Simulation summary

MoCo3 in I4/mmm, same cell size and shape as MoPt3
functional: PBEsol+DMFT
highest long-lived on-site d-electron moment in the paramagnetic (PM) phase: 1.068 μ_B
maximum short-time (τ = 0) d-shell moment: 1.924 μ_B
mass enhancement m*/m: 2.896

C4H6N6O3 in C2/c, under biaxial strain of -2.4% in the (001) plane
functional: r2SCAN
orientationally averaged effective hole mass (harmonic average): 3.144 m_0

Ru5Mo3 in P4/mmm
functional: SevenNet-l3i5 (machine-learned potential)
remark: doubtful: the cell is unstable against strain in DFT
bulk modulus B_0: 286 GPa

URuGa in P-62m, [0001] axis strained uniaxially by +2.25%
functional: PET-OMat-S (machine-learned potential)
volume per atom: 18.2 Å^3/atom

InAsS2 in C2/m
functional: r2SCAN
volume per atom: 25.5 Å^3/atom

scandium(III) chloride, 2D sheet
functional: PBEsol
valence band maximum below the vacuum level: 8.13 eV

orthorhombic Sr2Si in Pnma
functional: MACE-MPA-0 (machine-learned potential)
volume per atom: 32.5 Å^3/atom
measured: volume 33.35 Å³/atom (diffraction)

Co6BPb2 in P-62m
functional: PBEsol+SOC
DOS near E_F (about ±0.2 eV): 1.479 states/eV per atom
maximum atom-resolved spin moment: 1.188 μ_B
maximum on-site orbital magnetic moment (absolute value): 0.108 μ_B

MnCo2Pb in Fm-3m, [001] axis strained uniaxially by +1.5%
functional: PBEsol+SOC
DOS near E_F (about ±0.2 eV): 0.370 states/eV per atom
maximum atom-resolved spin moment: 3.229 μ_B
maximum on-site orbital magnetic moment (absolute value): 0.042 μ_B

La2PbI2 in R-3m, +1% biaxial strain in the (001) plane
functional: LDA
median energy of optical transitions: 1.290 eV

Co2Pt2NiAl5 in Amm2
functional: vdW-DF-cx
DOS near E_F (about ±0.2 eV): 0.504 states/eV per atom
spin polarization P close to the Fermi level: 3.22 %
maximum atom-resolved spin moment: 0.326 μ_B

PtCo4Ni3 in P3m1
functional: HSE06
DOS near E_F (about ±0.2 eV): 0.340 states/eV per atom
spin polarization P close to the Fermi level: -30.29 %
maximum atom-resolved spin moment: 2.219 μ_B

BaSrAgSb in F-43m, same cell size and shape as BaSrAgBi
functional: HLE17
median energy of optical transitions: 1.373 eV

urea phase IV (CH4N2O), external pressure of 2 GPa
functional: HSE06+D3(BJ)
calculated minimum vertical band gap: 7.312 eV
orientationally averaged effective hole mass (harmonic average): 3.299 m_0

TaNbW6 in P4/mmm, +3% (001) biaxial strain, out-of-plane dimension fixed
functional: r2SCAN
strain energy per atom: 57.24 meV per atom
average in-plane stress (tensile positive): 17.75 GPa

CoPdGe2Si2 in R-3m
functional: r2SCAN
DOS near E_F (about ±0.2 eV): 0.221 states/eV per atom

Cu4Ag3Sn3 in P3m1, under biaxial strain of -3% in the (0001) plane
functional: SevenNet-l3i5 (machine-learned potential)
volume per atom: 18.9 Å^3/atom

La6CoSn2 in P-62m
functional: r2SCAN+rVV10
calculated E_g: 0.00 eV

KInAs in C2/m
functional: TM
calculated minimum vertical band gap: 0.821 eV

Zr6WPd in I4/mmm
functional: r2SCAN+D3(BJ)-ATM
DOS near E_F (about ±0.2 eV): 1.106 states/eV per atom

H2Mn2O3 in P-3m1
functional: LDA
remark: not the ground state
magnetic moment: 1.39 μ_B/atom

SiGe in I-4
functional: GFN1-xTB (tight binding)
volume per atom: 23.1 Å^3/atom

PoSe2 in R-3m, +3% uniaxial strain along [1-100]
functional: r2SCAN+rVV10
c-axis lattice parameter: 36.87 Å
theoretical density: 6.811 g/cm^3
average nearest-neighbor distance: 2.890 Å
shortest Se nearest-neighbour distance: 2.890 Å
maximum distance from Se to its first-shell neighbors: 2.906 Å
mean ε_trans: -0.925 %

MnS6F2 in C2/m, -3.6% (010) biaxial strain, out-of-plane dimension fixed
functional: r2SCAN+SOC
magnetic moment: 0.56 μ_B/atom